When YIn2BN4 (space group Cm) (at 6 GPa) is calculated with DFT (PBEsol), the volume is 11.7 Å³/atom.
When TiSi3O8 (space group R3m) is calculated with DFT (PBEsol), the ρ is 1.923 g cm⁻³, the mean nearest-neighbor separation is 1.628 Å, the a is 5.375 Å, the cell parameter along the c axis is 26.92 Å and the ⟨d⟩ from the Ti site to its 4 NNs is 1.779 Å.
We ran DFT (PBEsol) on cubic Br6CuPbRb2 (space group No. 225) (using the Cs2PbCuBr6 cell parameters) (remark: doubtful) and found that its N(E) within ~0.2 eV of E_F is 0.210 states/eV per atom.
We ran rev-vdW-DF2 on NbW3S8 (space group Pmm2) and found that its formation energy per atom is -1.02 eV per atom.
When tetragonal CsI6RbSr2 (space group No. 123) is calculated with HSE06 hybrid DFT, the calculated minimum direct band gap is 4.764 eV.
We ran r2SCAN meta-GGA on trigonal AlAsPTl (space group No. 156) (using the InAlPAs cell parameters) and found that its calculated band gap is 0.27 eV.
We ran TPSS on Pb2ZrNbO6 (space group P4mm) and found that its N(E) within ~0.2 eV of E_F is 0.266 states/eV per atom.
We ran DFT (PBE) on rhombohedral Hf2InN5Sc2 (space group No. 166) and found that its formation energy per atom is -1.48 eV per atom.
We ran BLYP on Pd2Si (space group Fm-3m) (+0.5% biaxial strain in the (001) plane) (remark: without LO-TO splitting) and found that its highest optical phonon frequency at Γ is 262 cm-1.
When phenacite-type Ge3N4 (+0.5% equibiaxial strain in (0001)) is calculated with PET-OMAD-S (machine-learned potential), the volume is 12.5 Å³/atom.
When tetragonal Ba2SSe (space group No. 123) (+3.6% equibiaxial strain in (001)) is calculated with B3PW91, the calculated band gap is 3.39 eV.
When hexagonal C2HfSi (space group No. 186) is calculated with GW (G0W0@PBEsol), the calculated band gap is 1.48 eV.
When trigonal AgBr2Cu (space group No. 156) (ε_biax = +1.5% in the (0001) plane, all other strains zero) is calculated with GFN1-xTB (tight binding), the strain-induced change in total energy is 3.221 meV atom⁻¹ and the average in-plane stress (tensile positive) is 1.206 GPa.
We ran rev-vdW-DF2 on a sheet of GaSbSe3 (remark: doubtful) and found that its IP is 5.24 eV.
We ran r2SCAN+rVV10 on tetragonal CdGeO2 (space group No. 99) (pressure: 1 GPa) and found that its a is 3.678 Å, its cell parameter along the c axis is 3.981 Å, its ρ is 6.694 g cm⁻³, its mean nearest-neighbor separation is 2.066 Å and its ⟨d⟩ from the Ge site to its 4 NNs is 2.002 Å.
We ran PET-OMat-S (machine-learned potential) on Au4NBr (space group P-43m) and found that its lowest q = 0 optical phonon frequency ν_opt (minus sign if imaginary) is 23.89 cm-1.
We ran DFT (PBE) on CdHgAsBr (space group R3m) (-3.6% uniaxial strain along [0001]) and found that its strain-induced change in total energy is 5.686 meV atom⁻¹ and its tension-positive uniaxial stress is -1.492 GPa.
We ran AM05 on tetragonal Ca2O6ScTa (space group No. 87) and found that its calculated band gap is 3.54 eV.
We ran DFT-LDA on monoclinic Hg2Se3TeZn2 (space group No. 6) (+1.2% uniaxial strain parallel to [100]) and found that its volume is 26.6 Å³/atom.
We ran DFT (PBE) on tetragonal CrN (space group No. 139) and found that its volume is 8.8 Å³/atom. In experiments on CrN (Fm-3m), the volume is 8.92 Å³/atom (diffraction).
When tetragonal Co2Si2Zr (space group No. 139) (-2.25% uniaxial strain parallel to [110]) is calculated with DFT (PBEsol), the a is 3.668 Å, the cell parameter along the c axis is 9.654 Å, the ρ is 6.784 g cm⁻³, the mean nearest-neighbor separation is 2.334 Å, the shortest Co–neighbor distance in the first coordination shell is 2.214 Å and the maximum distance from Co to its first-shell neighbors is 2.214 Å.
When RuNbO4 (space group Cmmm) is calculated with DFT (PBEsol), the magnetic moment is 0.15 Bohr magnetons per atom.
When orthorhombic GeO4Si (space group No. 69) (pressure: 6 GPa) is calculated with DFT (PBE), the maximum distance from O to its first-shell neighbors is 1.729 Å and the dilatation ΔV/V is -5.012 %.
We ran r2SCAN meta-GGA on hcp Cd (space group P63/mmc) (remark: doubtful: it relaxed to a cell whose proportions differ from the given one's by over 8%) and found that its N(E) within ~0.2 eV of E_F is 0.263 states/eV per atom and its mean magnitude of the group velocity on the Fermi surface is 12.69 10⁵ m/s.